Simulation summary

At the DFT-HSE06 level, orthorhombic InAuNiPd [#47] (-3% (001) biaxial strain, out-of-plane dimension fixed) (remark: doubtful) shows an average Fermi velocity of 7.205 10⁵ m/s. According to DFT-PBEsol, cubic InV₆Sb [#200] has a VRH Poisson's ratio of 0.415, a longitudinal sound velocity vl (polycrystalline) of 5.345 km/s, a polycrystalline shear wave velocity of 2.032 km/s and an elastic-constant Debye temperature TD of 280.6 K. At the DFT-PBEsol level, rhombohedral InPt [#166] (remark: doubtful: the cells may differ in a second way, such as a distortion that only some of them made, so their differences needn't come from the stated change) shows a Γ-point frequency of the computational cell's topmost phonon branch of 149.5 1/cm. At the PET-OMat-S (machine-learned potential) level, B3 BeS (uniaxial [001] strain of -2%) shows a strain energy Es of 2.146 meV atom⁻¹ and a tension-positive uniaxial stress of -2.364 GPa. According to DFT-PBEsol, tetragonal In₂AgPSe₂ [#119] has a G_Hill of 18.32 GPa, an E_Hill of 49.70 GPa, an elastic constant C11 of 88.90 GPa, an elastic constant C12 of 34.09 GPa, an elastic constant C13 of 49.78 GPa and an elastic constant C33 of 74.60 GPa. At the vdW-DF level, orthorhombic Al₆Ir₂CoTi₃ [#65] (at 5 GPa) shows a density of states within about 0.4 eV of the Fermi energy of 0.640 states/eV per atom. According to DFT-r2SCAN, monoclinic Sc₂Cu₂SeSTe₂ [#5] (in the unit cell of Cu₂Ga₂SeSTe₂) has a lowest zone-center optical phonon frequency (negative if imaginary) of 23.13 1/cm. At the DFT-PBEsol level, tetragonal ZnLiPO₄ [#82] (uniaxial [100] strain of +1%) (remark: without LO-TO splitting) shows a highest phonon wavenumber at q = 0 (without LO–TO splitting) of 1002 1/cm. At the PBEsol+DMFT level, antiperovskite Co₄N (uniaxial [111] strain of -1%) shows a calculated Eg of 0.00 eV. According to DFT (LDA), LiAgAlGaS4 [I-4] (remark: doubtful: it includes the strain energy of another functional's geometry) has a ΔHf of -0.96 eV/atom. At the DFT-HSE06 level, Pd8B3C [P422] shows a volume of 11.7 Å3/atom. According to DFT-HSE06, trigonal In₃Zn₂ [#164] (remark: without LO-TO splitting) has a highest phonon wavenumber at q = 0 (without LO–TO splitting) of 138 1/cm. At the DFT-PBEsol level, tetragonal Hf₂Ge [#140] (uniaxial [100] strain of +4.5%, laterally clamped) shows an electron-phonon resistivity at 300 K of 27.7 μΩ cm. As measured, unstrained Hf2Ge (I4/mcm) has a resistivity of 40 μΩ cm (polycrystal, 293 K, four-probe). According to HLE17, rhombohedral IrNaSe₂ [#160] (in the unit cell of NaIrS₂) has a calculated Eg of 1.13 eV. At the DFT-r2SCAN level, rhombohedral Ga₂NP [#160] (uniaxial [1-100] strain of +1%) shows a volume of 15.7 Å3/atom. At the DFT-PBEsol level, tetragonal Zn₂RuLa₃ [#123] (-2.4% (001) biaxial strain, out-of-plane dimension fixed) shows a lowest zone-center optical phonon frequency (negative if imaginary) of 48.24 1/cm.